## InPS4 (I-4)
HSE06 hybrid DFT results
calculated band gap: 3.58 eV
expt.: band gap 3.44 eV

## cubic BaSnO3 (Pm-3m)
DD-r2SCANH with spin-orbit coupling results
calculated band gap: 3.54 eV
expt.: band gap 3.1 eV (perovskite)

## rhombohedral Zn3MnCr8Se16 (R3m, #160)
HSE06 hybrid DFT results
calculated band gap: 1.26 eV

## tetragonal AgAl3As2Se2 (P-4m2, #115)
HSE06 hybrid DFT results
calculated band gap: 2.07 eV

## monoclinic In2GeSe4 (C2/m, #12)
HSE06 hybrid DFT results
calculated band gap: 0.53 eV

## orthorhombic BaTeS3 (Pnma, #62)
r2SCAN meta-GGA results
calculated band gap: 2.17 eV

## monoclinic PbPr2Ge2S8 (Cc, #9)
HSE06 hybrid DFT results
remark: 4f levels left out
calculated band gap: 2.95 eV

## Zn3V2O8 (Cmce)
r2SCAN meta-GGA results
calculated band gap: 3.06 eV
expt.: band gap 2.96 eV (powder, UV-vis absorption edge with integrating sphere)

## ullmannite-type IrSbSe (P213)
r2SCAN meta-GGA results
calculated band gap: 1.48 eV

## cubic Ca6ZrS8 (Fm-3m, #225)
HSE06 hybrid DFT results
calculated band gap: 3.08 eV

## hexagonal YV6Sn4Sb2 (P6/mmm, #191), no spin
r2SCAN meta-GGA results
calculated band gap: 0.00 eV

## tetragonal NaAg4F5 (I4/m, #87)
HSE06 hybrid DFT results
calculated band gap: 1.80 eV

## hexagonal ZnTe (P63mc, #186)
HSE06 hybrid DFT results
calculated band gap: 2.26 eV
expt.: ZnTe (P63mc): band gap 2.3 eV (nanostructure, micro-photoluminescence of single nanowires at room temperature)

## A15 Cr3Ge
DFT (PBEsol) results
calculated band gap: 0.00 eV
expt.: band gap 0 eV (A15, a metal, no gap)

## fluorite CdF2
HSE06 hybrid DFT results
calculated band gap: 5.21 eV
expt.: optical gap 8.0 eV (reflection spectroscopy)

## rhombohedral KBiTe2 (R-3m, #166)
HSE06 hybrid DFT results
calculated band gap: 1.65 eV